| Crystal | Space group | Method | Result | lab value |
|---|---|---|---|---|
| CaAl3AmO7 | P2_1 | HSE | calculated least direct gap 3.44 eV | - |
| RbNaIrBr6 | P312 | HSE | calculated least direct gap 1.15 eV | - |
| K2PdF6 | P-3m1 | r²SCAN | calculated least direct gap 2.61 eV | - |
| GaAl2CrS6 | C2/c | HSE | calculated least direct gap 2.28 eV | - |
| Cr2VI6 | C2/m | HSE | calculated least direct gap 1.81 eV; calculated band gap with spin-orbit coupling 1.64 eV | - |
| C16H12FNO2S | P-1 | HSE | calculated least direct gap 4.19 eV; calculated band gap with spin-orbit coupling 4.17 eV | - |
| Cs2NbNiS4 | Fddd | HSE | calculated least direct gap 2.58 eV | - |
| C13H16F3NO | P-1 | r²SCAN+rVV10 | calculated least direct gap 4.12 eV | - |
| Hg3TeS2 | Cc | GW (G0W0@HSE06) | calculated least direct gap 0.16 eV; quasiparticle weight at valence top 0.74; quasiparticle weight at conduction bottom 0.76 | - |
| Sc2Te3 | P-31c | HSE | calculated least direct gap 1.04 eV; calculated band gap with spin-orbit coupling 0.54 eV; calculated least direct gap with spin-orbit coupling 0.70 eV | - |
| Zn3WN4 | Pmn21 | HSE | calculated least direct gap 4.07 eV; calculated band gap with spin-orbit coupling 3.85 eV; calculated least direct gap with spin-orbit coupling 4.05 eV | band gap = 4.0 eV (powder, diffuse reflectance) |
| CsGaSiO4 | P6_3 | r²SCAN | calculated least direct gap 4.90 eV | - |